Benchmark for Cd3Sc2Ge3O12 (Ia-3d)

Volume. Calculations give 12.13 Å³/atom with r2SCAN. Measurements give 12.08 Å³/atom (diffraction).